Simulation summary

| crystal | space group | system | functional | remark | result | lab value |
|---|---|---|---|---|---|---|
| Al2 Be1 S4 | I-4 | - | r²SCAN | - | ΔH_f -1.2 eV/atom | - |
| Al1 Cu1 Ge1 S4 | I-4 | - | r²SCAN | - | ΔH_f -0.7 eV/atom | - |
| Mg6 O8 Zr1 | Fm-3m | temperature: 600, mass of: Zr, mass: 47.9 | Boltzmann equation in the hybrid HSE06, with Zr's mass set to 47.9 | - | orientationally averaged κ_ph at T = 600 K from the BTE with HSE06 force constants and an artificial mass for one element 4.30 W/(m·K); phonon thermal conductivity κ_ph in the best heat-conducting direction at 600 K from HSE06 Boltzmann transport, with the mass of one atomic species altered 4.30 W/(m·K); smallest principal value of the HSE06 BTE lattice thermal conductivity tensor at 600 K with the mass of one element artificially altered 4.30 W/(m·K); lattice thermal conductivity anisotropy ratio κ_max/κ_min at 600 K (BTE, HSE06, one element's mass changed) 1.00; HSE06-BTE mean phonon thermal conductivity κ_ph at 600 K with no isotope disorder and the mass of one element substituted 4.32 W/(m·K); HSE06-BTE average phonon linewidth normalized by frequency at 600 K with mass substitution on one element 6.65 % | - |
| reidite (zirconium silicate) | - | (001) facet | r2SCAN+rVV10 | - | specific surface energy 1.4 J m-2 | - |
| N4 Ti4 V1 | I4/m | (001) facet | r²SCAN | - | specific surface energy 1.7 J m-2 | - |
| MgAl2O4 spinel | Fd-3m | - | r2SCAN0 | - | calculated energy band gap 8.6 eV | - |
| BaNb7O9 | P4/mmm | - | r²SCAN | - | Allen-Dynes logarithmic average frequency ω_ln calculated with the r2SCAN functional 27.8 meV; λ⟨ω²⟩ (r2SCAN) 351 meV² | - |
| Ge1 O4 Si1 | C2221 | temperature: 300, grain: 20 | r²SCAN | - | highest principal lattice thermal conductivity (LTC) at 300 K from an r2SCAN phonon BTE calculation 7.12 W/(m·K); average lattice thermal conductivity κ_L at 300 K without isotope scattering (Boltzmann transport equation, r2SCAN) 5.21 W/(m·K); proportion of heat-carrying phonon scattering due to four-phonon interactions in an r2SCAN BTE calculation at 300 K 45.0 %; phonon MFP at 50% of cumulative κ_L at 300 K from the Boltzmann transport equation with r2SCAN 10.4 nm; κ_lat along the a axis at 300 K from the phonon Boltzmann equation in r2SCAN 3.77 W/(m·K); r2SCAN lattice thermal conductivity κ_L in the b direction at 300 K from the phonon Boltzmann equation 4.66 W/(m·K) | - |
| calcite-type aluminum orthoborate | - | - | r2SCAN0 | - | mean atomic volume 8 Å³ per atom | volume = 7.91 Å³/atom (diffraction) |
| Al2 Na2 O12 P2 S1 | Cc | element: P | BSE on r2SCAN | - | redshift of the first phosphorus K-edge peak from the conduction band onset by the Bethe-Salpeter equation 0.9 eV; X-ray linear dichroism (XLD) at the phosphorus K edge 0.29 Mb | - |
| Sn2 Te3 | R-3m | - | Boltzmann equation in r2SCAN+rVV10 | without scattering by electrons; metallic, and in good metals electrons carry most of the heat; the lattice part leaves out scattering by electrons, so may be too high | maximum-to-minimum directional phonon thermal conductivity ratio at 300 K from vdW-corrected r²SCAN 3.42; lowest directional κ_L at 300 K (r2SCAN, phonon BTE) 0.63 W/(m·K); lattice thermal conductivity (κ_xx + κ_yy + κ_zz)/3 at 300 K (r2SCAN, BTE) 1.64 W/(m·K) | - |
| Hf1 Mo2 | P63/mmc | - | r2SCAN+rVV10 | - | mean atomic volume 18 Å³ per atom | Hf1 Mo2 (Fd-3m): volume = 18.13 Å³/atom (diffraction) |
| ErNi5H6 | P3m1 | - | r²SCAN | - | mean atomic volume 8 Å³ per atom | - |
| sodium thiocyanate | Pnma | - | r2SCAN, averaged at 300 K, over all directions | - | ⟨m_h*⟩ 2.05 mₑ | - |
| N1 Zr3 | P6322 | (11-21) facet | r²SCAN | - | specific surface energy 1.9 J m-2 | - |
| corundum-type indium oxide | R-3c | (11-20) facet | r²SCAN | - | specific surface energy 1.5 J m-2 | - |